triclinic Mo$_7$CoBa$_{24}$O$_{48}$ (P-1) by r²SCAN → average volume per atom 16.1 Å3/atom
orthorhombic potassium tritelluride (Cmc2$_1$) by r2SCAN+rVV10 → average volume per atom 37.0 Å3/atom [measured: K2Te3 (Pnma): volume = 38.32 Å³/atom (diffraction)]
Pd5Se8 (F-43m) by r2SCAN+rVV10 → average volume per atom 21.8 Å3/atom
monoclinic InRu$_3$Co (Cm) by r²SCAN → average volume per atom 14.6 Å3/atom